According to PBEsol, Ag2CuSbTe4 (I-42m, #121) (+2% strain along the [100] axis, no transverse cell relaxation) (remark: without LO-TO splitting) has a highest phonon wavenumber at q = 0 (without LO–TO splitting) of 170 1/cm. At the r2SCAN level, Mg5Y (Cmmm, #65) (+2.4% shear, axes [001] and [100]) shows a mean distance to the closest neighbouring atom of 3.141 Å, a shortest Mg–neighbor distance in the first coordination shell of 3.015 Å and a largest Mg–ligand distance in the first coordination shell of 3.366 Å. At the HSE06 level, Sn5GeSi3C (Cm, #8) (-4.5% (001) biaxial strain) shows a V/N of 23.4 Å³/atom. At the AM05 level, LiO8 (C2, #5) shows a V/N of 10.8 Å³/atom. At the r2SCAN level, tetragonal silicon(IV) sulfide (I-42d, #122) (+1.6% (110) biaxial strain) (remark: without LO-TO splitting) shows a highest phonon wavenumber at q = 0 (without LO–TO splitting) of 542 1/cm. Measurements on unstrained SiS2 (bulk chain structure of edge-sharing tetrahedra, Ibam) find a highest zone-centre phonon of 630 cm⁻¹ (Raman). According to optB88-vdW, Cu2SiSe3 (Imm2, #44) (under 2 GPa pressure) has a V/N of 21.5 Å³/atom. At the PET-OMat-S (machine-learned potential) level, Al3P2Sb (I-4m2, #119) (-2% (001) biaxial strain) shows a V/N of 23.2 Å³/atom. At the LDA level, Pb4SSe2Te (P4/mmm) (+1% biaxial strain in the (001) plane, other dimensions held) shows an elastic strain energy of 2.682 meV/atom and an average in-plane stress (tensile positive) of 1.517 GPa.